Calculated properties

## Al1 V2 in #63, under biaxial strain of +3% in the (010) plane
r²SCAN results
volume per atom: 14.1 Å^3/atom

## In2GaNAs2 in Imm2
r²SCAN results
volume per atom: 21.6 Å^3/atom

## Ni1 V5 in #10, under biaxial strain of +0.5% in the (001) plane
r²SCAN results
volume per atom: 12.8 Å^3/atom

## K1 S2 Y1 in #166, under biaxial strain of +1% in the (112̄0) plane
r²SCAN results
volume per atom: 26.3 Å^3/atom
experiment: unstrained K1 S2 Y1 (R-3m): volume 25.54 Å³/atom (293 K, diffraction)

## Pb2 S1 Sn1 Te2 in #44
PET-OMAD-S (machine-learned potential) results
volume per atom: 30.0 Å^3/atom

## Ca1 Cd3 F8 in #221
BEEF-vdW results
volume per atom: 14.2 Å^3/atom

## Mn1 Pt5 in #65, under biaxial strain of +2% in the (010) plane
HISS results
remark: doubtful
volume per atom: 15.3 Å^3/atom

## Ag1 Cu3 In1 in #8, under 20 GPa
HSE06 results
volume per atom: 13.1 Å^3/atom

## ZnCd2HgSe4 in Pmm2
rMS-RPBEl results
volume per atom: 28.1 Å^3/atom

## HfPdAgAl in F-43m
LDA results
volume per atom: 16.2 Å^3/atom

## Ge2 S5 Sn1 Te1 in #1
LDA results
volume per atom: 21.1 Å^3/atom

## Si7 Sn1 in #115, under biaxial strain of +1% in the (001) plane
r²SCAN results
volume per atom: 22.0 Å^3/atom

## Ca1 F2 Sr1 in #166
HSE06 results
volume per atom: 23.3 Å^3/atom

## La2 N1 Sc2 Si2 in #139
PBEsol results
volume per atom: 21.2 Å^3/atom

## Hf1 S2 Se2 Zr1 in #8, under uniaxial strain of +2% in the [010] direction
rev-vdW-DF2 results
volume per atom: 23.9 Å^3/atom

## Ga1 O1 in #71
LDA results
volume per atom: 13.2 Å^3/atom